Computed values

formula; space group; case; method; remark; net magnetic moment μ [μB per atom]; experiment
CoMnO3; R3; -; DFT (r2SCAN); -; 0.6; CoMnO3 (ilmenite, R-3): saturation moment per atom = 0.144 μB (extrapolated to 0 K and infinite field)
LaCo4Al; Cmmm, orthorhombic; -; DFT (r2SCAN); -; 1.0; -
TiWCrC3; P3m1, trigonal; -; WC; -; 0.3; -
Sr2CrNbO6; C2/m, monoclinic; at 2 gigapascals; DFT (PBEsol); not the ground state; 0.3; -
alpha-O; C2/m, monoclinic; at 3 gigapascals; rev-vdW-DF2; -; 1.0; -
NbPt2Ni; C2/m, monoclinic; -; vdW-DF-cx; -; 0.0; -
Ru4CoNi5; P2/m, monoclinic; -; PBEsol+SOC; -; 0.4; -
CoNi7; Fm-3m, cubic; -; DFT (r2SCAN); -; 0.9; -
TiFeCoSi; F-43m, cubic; under biaxial strain of +0.75% in the (001) plane; MS-B86bl; -; 0.2; unstrained TiFeCoSi (F-43m): saturation moment per atom = 0.3108 μB (magnetometry)
CaCrMnP2; I-4m2, tetragonal; under biaxial strain of -1.5% in the (100) plane; vdW-DF2; -; 0.6; -
Ta2VFe3; R-3m, rhombohedral; -; r²SCAN-L; doubtful; 0.7; -
PbCrF6; R-3, rhombohedral; -; MS-B86bl; -; 0.2; -
quaternary Heusler MnCoNiSn; -; under biaxial strain of -0.5% in the (001) plane; DFT (r2SCAN); -; 1.5; unstrained MnCoNiSn (F-43m): saturation moment per atom = 1.2 μB (5 K, magnetisation isotherm to 50 kOe)
LaCo5Al2; I4/mmm, tetragonal; -; DFT (LDA); -; 0.3; -
PbRuTeO6; P312, trigonal; (0001) in-plane biaxial strain of +2%, no out-of-plane cell relaxation; SOGGA; -; 0.2; -
Ni7Cu; Fm-3m; on the lattice of Ni7Ag; hybrid DFT (HSE06); -; 0.7; -